DFT results

With r2SCAN+rVV10, we obtain for CdPbSe2 (P-6m2) a volume of 34.6 Å³/atom.
With rigid-ion Morse (force field), we obtain for cubic SrSnO3 (Pm-3m) (-1% uniaxial strain along [111]) an energy difference ΔE with respect to the unstrained lattice of 0.945 meV/atom and an applied uniaxial stress (σ > 0 for tension) of -2.252 GPa.
With r²SCAN, we obtain for CdO10Si4Zn (Amm2) a ΔE_f of -2.42 eV per atom.
Calculations on Ge2NiPt (Pmc21) with RPBE yield a density of electronic states g(E) within roughly 0.2 eV on either side of the Fermi level of 0.280 states/eV per atom.
With PBE+U, we obtain for MnO8P2W (P21/m) a volume of 12.9 Å³/atom.
Calculations on CHfN2V2 (P3m1) with PET-OMAD-S (machine-learned potential) yield a ΔE_f of -1.14 eV per atom.
Calculations on AgEuNiP2 (I-4m2) with GGA-PBEsol yield a magnetic moment of 1.35 μ_B/atom.
Calculations on SnSiO4 (P2) with GGA-PBEsol yield an average electron effective mass of 0.48 m0.
Calculations on ordered W0.5Mo0.5O3 (Pmm2) ((010) biaxial strain, ε = +2%) with GGA-PBEsol yield a mean in-plane stress σ_∥ (positive = tensile) of 6.573 GPa.
Calculations on Tl2InCrF6 (Fm-3m) with PBE+U yield a cell length a of 9.076 angstrom.
With r²SCAN, we obtain for WC-type NbN (P-6m2) an incompressibility of 332 GPa. As measured, NbN (hexagonal epsilon-NbN, P63/mmc) has a bulk modulus of 360 GPa (powder, synchrotron XRD in diamond-anvil cell).
With GGA-PBEsol, we obtain for AuMn (C2/m) ((100) biaxial strain, ε = -1%) a density of electronic states g(E) within roughly 0.4 eV on either side of the Fermi level of 0.776 states/eV per atom and a largest local spin magnetic moment μ_spin of 3.440 Bohr magnetons. In the lab, unstrained AuMn (distorted CsCl type, P4/mmm) shows an ordered moment of 3.5 μB (for Mn).
With WC, we obtain for MoVSe4 (Cmmm) a density of electronic states g(E) within roughly 0.2 eV on either side of the Fermi level of 0.881 states/eV per atom, an electron spin polarization in an energy window around E_F of 11.15 % and a largest local spin magnetic moment μ_spin of 0.377 Bohr magnetons.
Calculations on ordered Hf0.5Zr0.5N (P-6m2) (ordering with P-6m2 symmetry, 25% of pairs unlike) with r²SCAN yield a calculated energy band gap of 0.00 eV.
With GGA-PBEsol, we obtain for bcc Fe (+4.5% biaxial strain in (111), no Poisson relaxation) a density of electronic states g(E) within roughly 0.2 eV on either side of the Fermi level of 0.967 states/eV per atom, a ⟨v_F⟩ of 3.839 10⁵ m/s, a largest local spin magnetic moment μ_spin of 2.266 Bohr magnetons and a mean in-plane stress σ_∥ (positive = tensile) of 17.46 GPa. Experiment gives unstrained Fe (Im-3m) an ordered moment of 2.18 μB (for Fe, net of 3d and 4s parts, neutron diffraction).
Calculations on CuPt-ordered In0.5Ga0.5P (R3m) with PET-OMAD-S (machine-learned potential) (remark: without LO-TO splitting) yield a maximum zone-center phonon frequency (no LO-TO splitting) of 345 cm-1. Experiment gives In0.5Ga0.5P (alloy, F-43m) a highest zone-centre phonon of 372 cm⁻¹ (infrared transmission).
Calculations on Si5C4Ge (Imm2) with WC yield a calculated energy band gap of 0.00 eV.
With LDA, we obtain for Cd6Se5Te (R3) (uniaxial [0001] strain of +2%) a volume of 28.4 Å³/atom.
With WC, we obtain for LiO4V2 spinel a magnetic moment of 0.36 μ_B/atom.
With r²SCAN, we obtain for PdNi7 (C2/m) a density of electronic states g(E) within roughly 0.2 eV on either side of the Fermi level of 1.208 states/eV per atom, an electron spin polarization in an energy window around E_F of -77.38 % and a largest local spin magnetic moment μ_spin of 0.841 Bohr magnetons.
With GGA-PBEsol, we obtain for In3GaSe4 (I-42m) (on the lattice of In3GaTe4) (remark: without LO-TO splitting) a maximum zone-center phonon frequency (no LO-TO splitting) of 232 cm-1.
Calculations on LiGaS2 (R-3m) with PET-OMat-S (machine-learned potential) yield an elastic stiffness constant C44 of 41.57 GPa, a Poisson's ratio ν_H in the Hill approximation of 0.194, a v_L (polycrystal) of 5.876 km/s, a shear sound speed (polycrystalline) of 3.622 km/s and a Debye temperature from elastic constants of 464.7 K.
With GGA-PBEsol, we obtain for ordered MnSe0.5Te0.5 (P-6m2) (uniaxial [0001] strain of -3.6%) a magnetic moment of 0.00 μ_B/atom.
With GGA-PBE, we obtain for GaSc2AlB2N6 (Cm) (-1% uniaxial strain along [100]) a cell length a of 10.49 angstrom, a lattice parameter b of 2.980 angstrom, a lattice parameter c of 8.142 angstrom, a crystal density of 3.865 g cm⁻³, an average nearest-neighbour interatomic distance of 1.732 angstrom and a minimum distance from Sc to its nearest neighbors of 2.032 angstrom.
Calculations on Ti3C2Si (P63/mmc) (+1.6% biaxial strain in the (0001) plane) with r²SCAN yield a density of electronic states g(E) within roughly 0.4 eV on either side of the Fermi level of 0.297 states/eV per atom.
Calculations on Al2CSbTl (P4mm) with rSCAN yield a density of electronic states g(E) within roughly 0.2 eV on either side of the Fermi level of 0.412 states/eV per atom.
With SevenNet-l3i5 (machine-learned potential), we obtain for CoFeMn2 (P4/mmm) (remark: doubtful: it relaxed to a cell whose proportions differ from the given one's by over 8%) a lowest q = 0 optical phonon frequency ν_opt (minus sign if imaginary) of 173.6 cm-1.
Calculations on GaLa2O6Sc (P4/mmm) with GGA-PBEsol yield an average electron effective mass of 0.62 m0.
Calculations on Bi2AuAlSe5 (P3m1) with rev-vdW-DF2 yield a crystal density of 7.754 g cm⁻³, an average nearest-neighbour interatomic distance of 2.767 angstrom, a cell length a of 4.033 angstrom, a lattice parameter c of 15.77 angstrom and an average distance from the Bi site to its 6 nearest neighbors of 2.975 angstrom.
With PET-OMAD-S (machine-learned potential), we obtain for WMoN2 (Imm2) (+1% uniaxial strain along [100]) an energy difference ΔE with respect to the unstrained lattice of 1.070 meV/atom and an applied uniaxial stress (σ > 0 for tension) of 3.405 GPa.
With GGA-PBE, we obtain for NbSi8W3 (C2/m) an average distance from the Nb site to its 10 nearest neighbors of 2.664 angstrom.
With vdW-DF-cx, we obtain for SnO2 (I4/m) a volume of 15.7 Å³/atom. Experiment gives SnO2 (P42/mnm) a volume of 11.92 Å³/atom (diffraction).